Q: What does r2SCAN+rVV10 give for ZrOSe (Pnma, No. 62)?
A: The volume is 16.4 Å³ per atom.

Task: estimate the r2SCAN+U result for Hf2TiO5 (hafnium titanium oxide) (Cmcm, No. 63).
Answer: volume 13.7 Å³ per atom

Q: What does r²SCAN give for ZnRh2O5 (zinc rhodium oxide) (Cmcm, No. 63)?
A: The volume is 11.8 Å³ per atom.

Task: estimate the r2SCAN+rVV10 result for the Rh-Al-Bi compound Rh2Al2Bi (P3m1, No. 156).
Answer: volume 17.6 Å³ per atom

Q: What does r2SCAN+rVV10 give for Sn2InCuSiN4 (P2_1/c, No. 14)?
A: The volume is 14.2 Å³ per atom.

Task: estimate the r²SCAN result for the Fe-Pd-Ga compound Fe5PdGa6 (Immm, No. 71) (spin polarisation off).
Answer: volume 12.1 Å³ per atom

Task: estimate the r²SCAN result for PmP2O6Br (P43212).
Answer: volume 17.9 Å³ per atom

Q: What does r²SCAN give for Sc2MnAlB2 (Cm)?
A: The volume is 14.6 Å³ per atom.

Task: estimate the r2SCAN+rVV10 result for InSnSiSb (P3).
Answer: volume 30.7 Å³ per atom

Task: estimate the r2SCAN+rVV10 result for Ga2Sn2O5 (gallium tin oxide) (C2/c, No. 15).
Answer: volume 13.8 Å³ per atom

Task: estimate the r²SCAN result for the Ti-Nb-Sn compound TiNbSn2 (Pm, No. 6).
Answer: volume 20.1 Å³ per atom

Task: estimate the r2SCAN+U result for V2SiO6 (P2_1/c, No. 14).
Answer: volume 11.8 Å³ per atom

Q: What does r2SCAN+rVV10 give for CuNi3V4Te8 (copper nickel vanadium telluride) (Pm, No. 6)?
A: The volume is 22.4 Å³ per atom.

Task: estimate the r²SCAN result for Sr5O3 (R-3m).
Answer: volume 24.6 Å³ per atom

Task: estimate the r2SCAN+U result for TiNiSiO5 (P2_1/c, No. 14).
Answer: volume 11.5 Å³ per atom

Task: estimate the HSE06 result for germanium(IV) oxide (GeO2) (C2/m, No. 12).
Answer: volume 9.5 Å³ per atom
In the lab, GeO2 (P42/mnm) shows a volume of 9.22 Å³/atom (diffraction).

Task: estimate the r²SCAN result for magnesium aluminium oxide (MgAl2O4) (R-3m, No. 166).
Answer: volume 10.4 Å³ per atom
Measurements on MgAl2O4 (Fd-3m) find a volume of 9.87 Å³/atom (diffraction).

Q: What does r²SCAN give for VTaB2C (P3m1, No. 156)?
A: The volume is 9.2 Å³ per atom.

Task: estimate the r2SCAN+rVV10 result for FeScSe3 (iron scandium selenide) (C2/m, No. 12).
Answer: volume 24.3 Å³ per atom

Task: estimate the r2SCAN+rVV10 result for AlHgSiSb3 (P3m1, No. 156).
Answer: volume 29.3 Å³ per atom

Q: What does r²SCAN give for CrGe3 (chromium germanide) (P6/mmm, No. 191) (spin polarisation off)?
A: The volume is 18.3 Å³ per atom.

Q: What does r²SCAN give for Li2B3O4N (Cmc2_1, No. 36)?
A: The volume is 6.9 Å³ per atom.

Task: estimate the r²SCAN result for LaInGa2O6 (lanthanum indium gallium oxide) (Pmc2_1, No. 26).
Answer: volume 11.3 Å³ per atom

Task: estimate the r²SCAN result for MgCrO4 (Cmcm).
Answer: volume 12.0 Å³ per atom
In the lab, MgCrO4 (Cmcm) shows a volume of 11.78 Å³/atom (diffraction).